First-principles data

Ca2KRbSb2 in P4mm | PET-OMat-S (machine-learned potential) | E_f: -0.80 eV atom⁻¹
Ni4ZrTi2Sb4 in I-42m, applied [100]–[001] shear of +1.5% | GGA-PBEsol | strain energy: 0.833 meV per atom | shear component of the stress tensor: 0.959 GPa
aluminium monoxycarbide in R-3m | GGA-PBEsol | lowest q = 0 optical phonon frequency ν_opt (minus sign if imaginary): 146.4 cm-1
Zn2SnPbTe4 in I-4 | HSE | calculated minimum direct band gap: 1.720 eV | hole eff. mass (directional harmonic avg.): 0.598 m0
Si3C in P3m1, pressurized to 10 GPa | r²SCAN | DOS within ~0.2 eV of EF: 0.219 states/eV per atom | ⟨vF⟩: 5.906 10⁵ m/s | Drude plasma energy ħω_p averaged over directions: 4.030 eV | ab-plane unscreened plasma frequency: 4.504 eV | Drude plasma frequency for light polarized along c: 2.852 eV | mean ρ0 × λ over crystal directions: 19.69 10⁻¹⁶ Ω m²
PbBaSr2S4 in P2/m | rev-vdW-DF2 (remark: doubtful: it includes the strain energy of another functional's geometry) | E_f: -1.90 eV atom⁻¹
LaY2NO2 in P-3m1, on the lattice of LaSc2NO2 | HSE | DOS within ~0.2 eV of EF: 0.164 states/eV per atom
VW3N4 in P3m1 | GGA-PBEsol | DOS within ~0.2 eV of EF: 0.731 states/eV per atom | spin polarisation near the Fermi level: 2.33 % | maximum spin magnetic moment on a single atom: 0.141 μ_B
Ra2ZnSeO6 in Fm-3m | HSE (remark: doubtful: the cell is unstable against strain in DFT) | single-crystal elastic constant C11: 94.55 GPa | single-crystal elastic constant C12: 139.6 GPa | single-crystal elastic constant C44: 96.73 GPa
Pb3Gd in R-3m | HSE | average volume per atom: 28.9 Å³ per atom [experiment: Pb3Gd (Pm-3m): volume 28.13 Å³/atom (diffraction)]
CuLaTe in P4/nmm | PBEsol+D3(BJ) | DOS within ~0.2 eV of EF: 0.177 states/eV per atom
AlAgGeSeS3 in P1 | GGA-PBEsol | average electronic part of the relative permittivity: 7.233 | zero-frequency electronic refractive index (directional average): 2.689
TiZn6O8 in Fm-3m, +0.75% axial strain in the [111] direction | PET-OMat-S (machine-learned potential) | strain energy: 0.299 meV per atom | σ (uniaxial, tension positive): 1.222 GPa
CdCa3O4 in Pmmm, ε_biax = -1% in the (001) plane | PET-OMAD-S+D3(BJ) (machine-learned potential) | strain energy: 2.032 meV per atom | average in-plane stress (tensile positive): -2.519 GPa
NiLaAs in I41md, lattice fixed to that of LaPtAs | HSE | lowest q = 0 optical phonon frequency ν_opt (minus sign if imaginary): 60.31 cm-1
In3NSb2 in I-4m2 | AM05 | calculated band gap: 0.00 eV
AlPtY in P-62m | r²SCAN | bulk resistivity at room temperature: 45.2 uOhm cm
PdBaTe in F-43m | rVV10 | hole eff. mass (directional harmonic avg.): 0.146 m0
Al2Zn5S8 in I-4m2 | GGA-PBEsol | incompressibility: 64 GPa
NaCP in Cc | PET-OMat-S (machine-learned potential) | average volume per atom: 23.5 Å³ per atom
Al2Cu2Se3Te in C2 | HSE | calculated minimum direct band gap: 2.095 eV
Al4CdSr in Cmmm | PBEsol+D3(BJ) | DOS within ~0.4 eV of EF: 0.464 states/eV per atom
Al4In3SbAs6 in Cm | HSEsol | hole eff. mass (directional harmonic avg.): 0.307 m0
InAu2Ta2 in I4/mmm, lattice fixed to that of Ta2Rh2In | r²SCAN+SOC | DOS within ~0.2 eV of EF: 0.930 states/eV per atom
Cu3Pt2 in C2/m | HSE | average volume per atom: 13.4 Å³ per atom
YSi2TaO8 in I-4m2 | HSE | calculated band gap: 5.04 eV
Pt2Hf in Cmcm | HSE | E_f: -1.20 eV atom⁻¹
HgLiCsSe2 in I-4m2 | r²SCAN0 | calculated band gap: 2.60 eV
CoSi2 in I4/mcm, at 1.5 GPa | HSE | lowest q = 0 optical phonon frequency ν_opt (minus sign if imaginary): 201.0 cm-1
Pb7Se6Te in R3m | TASK | calculated minimum direct band gap: 2.195 eV
chalcopyrite zinc silicon nitride, pressurized to 4.5 GPa | PET-MAD-S 1.6+D3(BJ) (machine-learned potential) | directionally averaged lattice thermal conductivity κL at room temperature: 61.62 W/m-K | phonon thermal conductivity κph in the plane normal to c at room temperature: 60.77 W/m-K | κL,c(300 K): 63.33 W/m-K | isotopically pure lattice thermal conductivity κ_pure at room temperature, averaged over x, y and z: 66.24 W/m-K
InGa4P3Sb2 in R3m, +3% biaxial strain in the (0001) plane | PET-OMAD-S+D3(BJ) (machine-learned potential) | lowest q = 0 optical phonon frequency ν_opt (minus sign if imaginary): 32.60 cm-1